Calculated properties

With HISS, we obtain for AgGaCl$_3$Br (space group P1, no. 1) (uniaxial strain ε = -2% along [100]) a calculated E$_g$^dir of 5.461 eV.

With HSE06, we obtain for Ga4PAsSb2 (space group Pmm2) a calculated E$_g$^dir of 0.706 eV.

With HSE06, we obtain for SnPb$_3$F$_4$Br$_4$ (space group Cm, no. 8) (uniaxial strain ε = +0.8% along [010]) a calculated E$_g$^dir of 3.325 eV.

Calculations on Cd$_2$Zn$_4$S$_3$Se$_3$ (space group P3m1, no. 156) (ε$_{biax}$ = +0.5% in the (10$\bar{1}$0) plane) with HSE06 yield a calculated E$_g$^dir of 1.671 eV, an energy relative to the unstrained structure of 0.392 meV atom⁻¹ and a mean in-plane stress σ$_∥$ (positive = tensile) of 0.536 GPa.

Calculations on Au$_2$CdI$_4$ (space group I$\bar{4}$2m, no. 121) with B3LYP+SOC yield a calculated E$_g$^dir of 1.865 eV.

Calculations on In$_3$Al$_3$NP$_5$ (space group P3m1, no. 156) (uniaxial strain ε = +0.5% along [1$\bar{1}$00]) with HSE06 yield a calculated E$_g$^dir of 0.289 eV, an energy relative to the unstrained structure of 0.230 meV atom⁻¹ and an axial stress under uniaxial loading (tensile positive) of 0.657 GPa.

With HSE06, we obtain for Ti$_2$Pt$_2$GeSi (space group R3m, no. 160) (uniaxial strain ε = -0.75% along [0001]) a calculated E$_g$^dir of 2.038 eV.

With DD-PBE0, we obtain for GaSBr (space group C2/m) (on the lattice of AlSBr) a calculated E$_g$^dir of 4.360 eV.

With SCAN0, we obtain for Al2B3P5 (space group Imm2) a calculated E$_g$^dir of 1.773 eV.

Calculations on Al$_3$As$_2$Sb (space group Imm2, no. 44) with HSE06 yield a calculated E$_g$^dir of 1.732 eV.

Calculations on Ca2NBr (space group R3m) with HSE06 yield a calculated E$_g$^dir of 3.611 eV.

As measured, YN (Fm-3m) has a smallest direct gap of 1.45 eV (powder, optical absorption edge). Calculations on YN (space group P63/mmc) with PBEsol yield a calculated E$_g$^dir of 0.862 eV.

Calculations on CS2 (space group R-3c) with B3LYP yield a calculated E$_g$^dir of 4.307 eV.

As measured, unstrained BaSe3 (P-421m) has a smallest direct gap of 1.7 eV (powder, optical absorption edge). With HSE06, we obtain for BaSe$_3$ (space group P$\bar{4}$2$_1$m, no. 113) (uniaxial strain ε = +3.6% along [100]) a calculated E$_g$^dir of 1.834 eV.

With PBEsol, we obtain for GaAl$_4$N$_5$ (space group Imm2, no. 44) (uniaxial strain ε = +0.5% along [100]) a calculated E$_g$^dir of 3.099 eV.

As measured, ZnSe (F-43m) has a band gap of 2.58 eV (298 K). Calculations on zinc blende ZnSe with rSCAN yield a calculated E$_g$^dir of 1.841 eV.

Calculations on MgZnSeS (space group P1) with HSE06 yield a calculated E$_g$^dir of 2.925 eV.

With PBEsol, we obtain for In$_2$Ga$_3$P$_2$As$_3$ (space group Imm2, no. 44) ((001)-plane biaxial strain: +2%, cell clamped out of plane) (remark: doubtful: the gap is so narrow that the bands may be crossed or inverted) a calculated E$_g$^dir of 0.064 eV.

Experiment gives unstrained GeSe2O6 (P21/c) a band gap of 5.27 eV (powder, optical diffuse reflectance). With HSE06, we obtain for GeSe$_2$O$_6$ (space group P2$_1$/c, no. 14) (ε$_{biax}$ = +1% in the (100) plane) a calculated E$_g$^dir of 5.803 eV.

Calculations on Ga$_2$MoWO$_8$F$_2$ (space group P$\bar{4}$m2, no. 115) (uniaxial strain ε = +0.8% along [100]) with rev-vdW-DF2 yield a calculated E$_g$^dir of 3.351 eV.

With HSE06, we obtain for CaGe$_2$Br$_6$ (space group R$\bar{3}$m, no. 166) a calculated E$_g$^dir of 3.143 eV.

Calculations on SrAsH (space group P2$_1$/m, no. 11) ((010)-plane biaxial strain: +1.6%, cell clamped out of plane) with DD-RSH-CAM yield a calculated E$_g$^dir of 1.709 eV.

With TASK, we obtain for LuSeCl (space group F$\bar{4}$3m, no. 216) a calculated E$_g$^dir of 3.636 eV.

Calculations on AgLi$_2$LaP$_2$ (space group P$\bar{3}$m1, no. 164) (lattice parameters set to NaLi$_2$LaP$_2$ values) with evGW@r2SCAN yield a calculated E$_g$^dir of 0.941 eV.

Calculations on Cs3RbLi2P2 (space group Pm, monoclinic) ([100] axis strained uniaxially by -1.5%) with r2SCAN yield a calculated E$_g$^dir of 1.418 eV.

With MGGAC, we obtain for K$_3$NaS$_2$ (space group P$\bar{4}$m2, no. 115) a calculated E$_g$^dir of 3.233 eV.

With HSE06, we obtain for RbAlTe$_2$ (space group C2/c, no. 15) (lattice parameters set to CsAlTe$_2$ values) a calculated E$_g$^dir of 2.939 eV.

With HSE06, we obtain for GeSi$_2$ (space group P$\bar{3}$m1, no. 164) a calculated E$_g$^dir of 1.937 eV.

Calculations on Cd3SSe2 (space group I-4m2) with r2SCAN0 yield a calculated E$_g$^dir of 2.513 eV.

With mTASK, we obtain for Al$_2$PAs (space group P3m1, no. 156) a calculated E$_g$^dir of 3.721 eV.

Calculations on GeO (space group Imm2, no. 44) (under 4 GPa) with HSE06 yield a calculated E$_g$^dir of 2.645 eV.

Calculations on InGaTe$_3$ (space group P2$_1$/m, no. 11) with MVS yield a calculated E$_g$^dir of 0.688 eV.